We ran HSE06 on O substituting for N (site 4 of 6) in HfZr4MoN6 (space group P3m1, No. 156) (1 in 24) (remark: doubtful: it includes the strain energy of another functional's geometry) and found that its energy of substitution is -1.53 eV. When the (110) surface of ScNi2Ga (space group Fm-3m) (10.5 Å film) is calculated with r²SCAN, the surface energy γ is 1.50 J/m2. When the (100) facet of Nb6VPd (space group I4/mmm, No. 139) (6.9 Å film) is calculated with SG4, the workfunction is 4.36 eV. We ran HSE06 on RhCo2NiAl4 (space group R-3m, No. 166) and found that its electronic density of states near the Fermi level (within about 0.2 eV) is 0.189 states/eV per atom, its spin polarization near the Fermi level is 3.98 % and its largest on-site spin moment is 1.363 Bohr magnetons. When a free-standing 2D crystal of NbTi2Mo2S10 (space group Cm, No. 8) (1 layer) is calculated with r2SCAN+D3(BJ), the heat of formation is -1.11 eV per atom. When Mg2Zr5ScRu4 (space group I4/mmm, No. 139) is calculated with rMS-RPBEl (remark: doubtful: it includes the strain energy of another functional's geometry), the heat of formation is -0.40 eV per atom. We ran Stillinger-Weber (force field) on ordered Cd0.2Hg0.8Se0.6S0.2Te0.2 (space group C2221, No. 20) and found that its bulk elastic modulus is 52 GPa. We ran PBEsol on Pb substituting for Ir in L10 VIr (1 in 16) and found that its electronic density of states near the Fermi level (within about 0.4 eV) is 0.944 states/eV per atom. We ran r2SCAN+rVV10 on Y4CoGa3 (space group Pmm2, No. 25) and found that its electronic density of states near the Fermi level (within about 0.4 eV) is 0.874 states/eV per atom. When ZrPtSSe3 (space group Cm, No. 8) is calculated with MS-PBEl, the effective mass of electrons is 0.47 m0. We ran LDA on TlAu3O6 (space group C2/m, No. 12) and found that its effective mass of electrons is 1.39 m0. When the (100) surface of Ca2Ir2Ni (space group Immm) (4.3 Å film) is calculated with PBEsol+DMFT, the calculated energy band gap is 0.00 eV. When a neutral Br vacancy in Bi3O4Br (space group P4/mmm) (32-atom cell) is calculated with r²SCAN, the mean radial displacement of the defect's first coordination shell (positive outward) is 0.007 angstrom and the maximum change in position of a host atom is 0.029 angstrom. We ran PBEsol on Ca4YSe5 (space group I4/mmm) and found that its volume is 24.6 Å³/atom. We ran PBEsol on the (100) facet of SrMg2PtSi (space group I4mm, No. 107) (11.0 Å film) and found that its workfunction is 3.70 eV. We ran r2SCAN+rVV10 on La3Cu3Al (space group P21/m, No. 11) and found that its electronic density of states near the Fermi level (within about 0.4 eV) is 0.814 states/eV per atom. We ran r2SCAN+rVV10 on Fe substituting for Se (site 2 of 2) in β-SeO2 (space group Pmc21, No. 26) (1 in 8) and found that its mean dopant-site bond length (CN = 3) is 1.814 angstrom and its atomic volume change ΔΩ/Ω0 is -0.809 %. When the (11-20) facet of CaZn (space group R-3m, No. 166) (10.9 Å film) is calculated with LDA (remark: doubtful: it includes the strain energy of another functional's geometry), the surface energy γ is 0.84 J/m2. We ran r²SCAN on a neutral H interstitial in W3Mo5 (space group P4mm) (32-atom cell) and found that its electronic density of states near the Fermi level (within about 0.4 eV) is 0.566 states/eV per atom. We ran HISS on the (100) facet of AuSn (space group Pnma, No. 62) (13.0 Å film) and found that its workfunction is 4.58 eV. Experiment gives BiInSe3 (alloy, R-3m) a band gap of 0.85 eV (film, optical). We ran HSE06 on BiInSe3 (space group Pnma, No. 62) and found that its calculated energy band gap is 1.90 eV. We ran PBEsol+D3(BJ) on the (010) facet of ordered Mg0.5Cd0.5S0.75Se0.25 (space group Cm, No. 8) (10.3 Å film) (remark: doubtful: it includes the strain energy of another functional's geometry) and found that its surface energy γ is 0.66 J/m2. When a neutral Au interstitial in AuCu5Sn5Bi (space group P1) (24-atom cell, from the pure elements) is calculated with PBEsol (remark: doubtful), the formation energy E_f is 0.50 eV. We ran MACE-MPA-0 (machine-learned potential) on Ru3CuAl8 (space group Immm, No. 71) (remark: without LO-TO splitting) and found that its highest Γ-point phonon frequency is 418 cm^-1.